Calculated properties

compound, symmetry, system, expt., method, remark, result
Ru3CoAl4, P4/mmm, "neutral Ru vacancy (8-fold site), 32-atom cell", -, r2SCAN+SOC, -, density of electronic states g(E) within roughly 0.4 eV on either side of the Fermi level 0.604 states/eV per atom
CsMg4As3, "P4/mmm, No. 123", "neutral cesium interstitial, calculated in a cell of 32 atoms", -, HSE, -, theoretical widest band gap in the vicinity of the Fermi level 1.810 eV; theoretical electronic gap between occupied and empty levels 0.000 eV
Hf4Te3SH4Br4, "R3m, No. 160", -, -, PET-OMat-S+D3(BJ) (machine-learned potential), -, compression modulus 44 GPa
CsRb3Ba4As2Sb2, "I4mm, No. 107", -, -, LDA, -, theoretical electronic band gap 0.58 eV
TiCu2F8, "P-3m1, No. 164", -, -, r2SCAN+SOC, -, net magnetization 0.18 μ_B/atom
SrPdAgAs2, "P4/nmm, No. 129", "(100) surface plane, slab thickness = 8.8 Å", -, vdW-DF, -, density of electronic states g(E) within roughly 0.2 eV on either side of the Fermi level 0.365 states/eV per atom
Al3PAs2, I-4m2, -, -, r²SCAN, -, median photon energy of the optical transitions 4.993 eV
CuInSiTe4, "I-4, No. 82", -, -, SCAN+rVV10, -, theoretical widest band gap in the vicinity of the Fermi level 1.172 eV; theoretical electronic gap between occupied and empty levels 1.172 eV
Ca6Ir6AlGa2, "Immm, No. 71", -, -, vdW-DF-C09, doubtful: it includes the strain energy of another functional's geometry, formation enthalpy -0.57 eV/atom
Ta2Nb2SeS11, "Pm, No. 6", -, -, MVS, -, median photon energy of the optical transitions 3.285 eV
VRuCoSi3, "R3m, No. 160", "palladium substituting for ruthenium, 1-in-4 replacement", -, rMS-RPBEl, doubtful: it includes the strain energy of another functional's geometry, substitution energy E_sub -0.05 eV
tetragonal zircon bismuth vanadium tetraoxide, -, "cobalt substituting for bismuth, 1-in-8 replacement", -, r2SCAN+rVV10, -, M_tot per cell 4 Bohr magnetons; largest on-site spin moment 3.010 Bohr magnetons
Sc5SbSe4, "Immm, No. 71", "(010) surface plane, slab thickness = 9.7 Å", -, r2SCAN+SOC, -, density of electronic states g(E) within roughly 0.2 eV on either side of the Fermi level 0.673 states/eV per atom
LiSc2BiO6, "R3, No. 146", "neutral bismuth-site vacancy, calculated in a cell of 40 atoms", -, PBEsol+SOC, -, M_tot per cell 5 Bohr magnetons; largest on-site spin moment 0.585 Bohr magnetons; largest single-atom μ_orb (magnitude) 0.006 Bohr magnetons
TaW3S7Te, "P1, No. 1", "chlorine substituting for sulfur (site 3 of 7), 1-in-14 replacement", -, optB88-vdW, -, density of electronic states g(E) within roughly 0.4 eV on either side of the Fermi level 0.222 states/eV per atom
zirconium monogermanide, "Pnma, No. 62", "(110) surface plane, slab thickness = 5.1 Å", -, GGA-PBEsol, -, WF 4.11 eV
D022 vanadium trialuminide, "I4/mmm, No. 139", -, -, r²SCAN, -, density of electronic states g(E) within roughly 0.4 eV on either side of the Fermi level 0.250 states/eV per atom
Hf5In2, -, "(100) thin film, t_film ≈ 13 Å, surface ∥ parent {211}_cubic, outermost Hf → Nb", -, HSEsol+SOC, -, theoretical electronic band gap 0.00 eV
wolframite-type magnesium wolframate, "P2/c, No. 13", "phosphorus substituting for oxygen (next to 1 W), 1-in-16 replacement", -, HLE17, -, M_tot per cell 0.997 Bohr magnetons; largest on-site spin moment 0.801 Bohr magnetons
potassium trifluorostannate(II), "R-3, No. 148", -, -, HSE, -, theoretical lowest direct band-gap energy E_dir 5.195 eV
Ti5Se4, I4/m, "Li substituting for Ti (12-fold site), 1 in 15", -, PBEsol+DMFT, -, maximum dynamically screened moment of a d shell in the paramagnetic state 0.246 Bohr magnetons; largest instantaneous d-shell moment m_inst 1.658 Bohr magnetons
MoMn2Ga, "Fm-3m, No. 225", "(110) surface plane, slab thickness = 8.2 Å", -, optB86b-vdW, doubtful, theoretical electronic band gap 0.00 eV
IrBiSe, "P2_13, No. 198", -, -, GGA-PBEsol, -, formation enthalpy -0.27 eV/atom
UBiTe, "P4/nmm, No. 129", -, "saturation moment per atom 0.7333 μB (single crystal, along c, 2 K, VSM magnetisation against field)", r²SCAN, -, net magnetization 0.93 μ_B/atom